First-principles data

DFT (PBEsol) predicts that As1 La1 Ru2 Si1 (No. 107) (under 4 GPa pressure) has a calculated band gap of 0.00 eV.
LAK gives scheelite-type zirconium silicate (under 15 GPa pressure) a calculated smallest direct gap of 5.020 eV.
DFT (r2SCAN) predicts that C1 La2 (No. 164) has a volume of 27.9 Å³/atom.
DFT (LDA) gives Mo2 Nb2 Rh1 Ta1 (No. 107) (under 4 GPa pressure) a density of states within about 0.4 eV of the Fermi level of 0.697 states/eV per atom.
r2SCAN+D3(BJ)-ATM predicts that AlP (P42/mnm) (+3% biaxial strain in the (100) plane, other dimensions held) has a lowest optical phonon at the zone centre (negative if imaginary) of 66.02 cm⁻¹, a mean electronic relative permittivity of 7.176 and a long-wavelength refractive index (mean over directions) of 2.679. In the lab, unstrained AlP (sphalerite, F-43m) shows an electronic permittivity of 7.5 (derived from refractive index measurements). In the lab, unstrained AlP (zincblende, F-43m) shows a refractive index of 3 (298 K).
AM05 gives Al2 Ga1 In3 N6 (No. 156) a mean electron mass of 0.12 m_e.
DFT (LDA) predicts that Ba1 Hg1 Se2 (No. 38) has a calculated band gap of 1.20 eV. Measurements on Ba1 Hg1 Se2 (Pmc21) find a band gap of 1.56 eV (optical diffuse reflectance spectroscopy).
r2SCAN+D3(BJ)-ATM predicts that Ga1 O1 Sn2 (No. 160) has a volume of 20.4 Å³/atom.
PET-OMAD-S (machine-learned potential) predicts that YPt2Cu (I4/mmm) has a shear modulus (Hill average) of 44.16 GPa, a Young's modulus (Hill average) of 120.7 GPa, an elastic constant C11 of 177.3 GPa, an elastic constant C12 of 137.9 GPa, an elastic constant C13 of 130.0 GPa and an elastic constant C33 of 214.0 GPa.
hybrid DFT (HSE06) predicts that ordered In0.75Al0.25P0.75As0.25 (No. 38) has a calculated smallest direct gap of 1.683 eV.
r2SCANh gives tellurium disulfide (No. 5) a calculated band gap of 1.87 eV.
hybrid DFT (HSE06) gives AgZnGaS3 (Cm) a calculated smallest direct gap of 1.931 eV.